Simulation summary

## chalcopyrite CdSiAs2
TASK results
CBM effective mass: 0.11 m0

## YbIn2O4 (C2/m, #12)
r²SCAN results
CBM effective mass: 0.26 m0

## YScCu2O4 (P-3m1, #164), ε_biax = -2.4% in the (0001) plane
GGA-PBEsol results
CBM effective mass: 0.91 m0

## Nb2Ir2GaBi (I-42d, #122)
GGA-PBEsol results
remark: doubtful
CBM effective mass: 0.24 m0

## ZnTe (P6422), -1.2% biaxial strain in the (11-20) plane
HLE17 results
CBM effective mass: 0.09 m0
experiment: unstrained ZnTe (F-43m): electron mass = 0.13 m_e

## As2Se3 (Pnma, #62)
LDA (VWN) results
CBM effective mass: 0.29 m0
experiment: As2Se3 (phase not stated): electron mass = 0.36 m_e

## orthorhombic ZnGeN2 (Pna21), +1% uniaxial strain along [001]
PBEsol+D3(BJ) results
CBM effective mass: 0.18 m0

## HgCd3Zn4Te8 (R3m, #160), [0001]–[1-100] shear strain: +3.6%
AK13 results
CBM effective mass: 0.15 m0

## Au5YS4 (P-1)
GGA-PBEsol results
remark: doubtful
CBM effective mass: 0.43 m0

## RbNiO6I (P312, #149), at 4.5 gigapascals
revTPSS results
CBM effective mass: 2.76 m0

## MgScAlTe4 (I-4)
HSE results
CBM effective mass: 0.50 m0

## ordered Hg0.2Zn0.8Te (R3m, #160), under uniaxial strain of -1% in the [0001] direction
WC results
CBM effective mass: 0.06 m0

## scheelite-type BaMoO4, under uniaxial strain of +3% in the [100] direction
r²SCAN results
remark: doubtful
CBM effective mass: 2.44 m0

## Cs2HAuBr6 (I4/mmm, #139), with the lattice vectors of Cs2HAuI6
r²SCAN results
CBM effective mass: 1.44 m0

## pyrite PtN2, ε_biax = -1.6% in the (001) plane
WC results
remark: doubtful
CBM effective mass: 0.56 m0

## CH3Cl (Cmc21, #36)
rev-vdW-DF2 results
CBM effective mass: 0.92 m0

## Pb2BeSTe2 (I4/mmm, #139)
r²SCAN results
CBM effective mass: 0.30 m0

## Cs2LiNF6 (Fm-3m), at 3 GPa
LDA results
CBM effective mass: 1.75 m0

## LiSb3O8 (C2/m, #12)
GGA-PBEsol results
CBM effective mass: 0.29 m0

## Cs3K2AgSb2 (R-3m), -3.6% biaxial strain in the (10-10) plane, other dimensions held
GGA-PBEsol results
CBM effective mass: 0.61 m0

## Sr2AgO2Br (R-3m, #166)
SOGGA results
CBM effective mass: 0.54 m0

## LaCu2BiO2Se2 (Cmm2)
GGA-PBEsol results
CBM effective mass: 0.47 m0

## Sb6S4Se2Te3 (Cm, #8)
r2SCAN+D3(BJ) results
CBM effective mass: 0.29 m0

## C28H30O2S2 (P-1), at 3 GPa
SCC-DFTB+LJ (tight binding) results
remark: doubtful
CBM effective mass: 7.47 m0

## Zn2LuSbO6 (C2/m)
mBJ results
CBM effective mass: 0.37 m0

## Cd4Mg3ZnS2Te6 (Cm, #8), [010]–[100] shear strain: +3%
GGA-PBEsol results
CBM effective mass: 0.12 m0

## SiP2O7 (P63/m, #176), ε_biax = +1% in the (0001) plane
GGA-PBEsol results
CBM effective mass: 0.54 m0

## LN-type ZnSnO3
HSE results
CBM effective mass: 0.23 m0

## C16H4Cl4N4 (P-1, #2), ε_biax = +0.5% in the (010) plane
rVV10 results
remark: doubtful
CBM effective mass: 4.53 m0

## ZnSiO3 ilmenite, ε = +3.6% along [0001], all other strain components zero
SOGGA results
CBM effective mass: 0.32 m0

## perovskite MgGeO3
r²SCAN results
CBM effective mass: 0.40 m0

## SrMg2P2O8 (R-3, #148), with the lattice vectors of SrMg2As2O8
GGA-PBEsol results
CBM effective mass: 0.42 m0